Computed values

Q: What does r²SCAN+rVV10 give for TaRu2Al5 (I4/mmm)?
A: The ΔE_f is -0.45 eV per atom.

Task: estimate the PET-OMAD-S (machine-learned potential) result for Ir2SbAsS2 (P21).
Answer: cell volume per atom 17.2 A^3/atom

Q: What does r2SCAN give for Fr3RbNa2BiAs (P3m1) (on the lattice of Cs3RbNa2BiAs)?
A: The average nearest-neighbor distance ⟨d_NN⟩ is 3.547 Å and the mean distance between the francium site and the 11 closest atoms is 3.949 Å.

Task: estimate the WC result for CaTa2O6 (P4/mmm) (remark: doubtful: it includes the strain energy of another functional's geometry).
Answer: ΔE_f -3.03 eV per atom

Q: What does rMS-RPBEl give for Ta2MoSi2C5 (P3m1) (P3m1 order with 21% unlike pairs)?
A: The electronic density of states near the Fermi level (within about 0.4 eV) is 0.394 states/eV per atom.

Task: estimate the r²SCAN+D3(BJ) result for AgS2TaO7 (Cmcm) (-0.8% biaxial strain in the (100) plane) (remark: doubtful).
Answer: CBM effective mass 2.07 m0

Task: estimate the r²SCAN+D3(BJ) result for Cu2AsCl (P3m1) (at 3 GPa).
Answer: cell volume per atom 16.1 A^3/atom

Task: estimate the HSE06 result for CuIn4 (Im-3m).
Answer: bulk modulus K 43 GPa

Experiment gives SrHgGeSe4 (Ama2) at ambient pressure a volume of 27.61 Å³/atom (293 K, diffraction).
Task: estimate the PET-OMAD-S+D3(BJ) (machine-learned potential) result for SrHgGeSe4 (Ama2) (at 1 GPa).
Answer: cell volume per atom 25.1 A^3/atom

Q: What does MACE-MPA-0 (machine-learned potential) give for Pb5SnTe6 (C2/m)?
A: The arithmetic mean of the Voigt and Reuss shear moduli is 20.36 GPa, the VRH-averaged elastic modulus E is 51.85 GPa, the VRH Poisson's ratio is 0.273, the aggregate compressional wave velocity V_P is 2.931 km/s, the isotropic aggregate V_S is 1.637 km/s and the Θ_D (elastic) is 165.9 K.

Q: What does rev-vdW-DF2 give for HfZr2S3Te3 (Cm)?
A: The electronic density of states near the Fermi level (within about 0.2 eV) is 0.181 states/eV per atom.

Task: estimate the r2SCAN result for In3Al3P4As2 (P3m1) (+2% biaxial strain in the (0001) plane).
Answer: CBM effective mass 0.12 m0